We ran DFT-PBEsol on ThCr2Si2-type Co$_2$LaP$_2$ (I4/mmm) and found that its volume is 15.4 Å³/atom.
When Si$_4$AsN$_3$O$_2$ (P1) is calculated with SevenNet-0 (machine-learned potential), the volume is 13.9 Å³/atom.
Experimentally, UAs (Fm-3m) has a volume of 23.96 Å³/atom (diffraction). When UAs (Fm-3m) is calculated with rVV10, the volume is 25.1 Å³/atom.
When IrSr$_3$BaS$_6$ (R$\bar{3}$c) is calculated with DFT-PBEsol, the volume is 23.8 Å³/atom.
When ZrIrCuGa (F-43m) is calculated with DFT (r2SCAN), the volume is 15.5 Å³/atom.
We ran DFT-PBEsol on TlDySe$_2$ (R$\bar{3}$m) and found that its volume is 27.7 Å³/atom.
We ran DFT-PBEsol on ordered Cs$_{0.5}$Rb$_{0.5}$HCl$_2$ (I422) and found that its volume is 27.6 Å³/atom.
When InHg$_2$LiS$_4$ (Pmn2$_1$) is calculated with MACE-MPA-0 (machine-learned potential), the volume is 25.2 Å³/atom.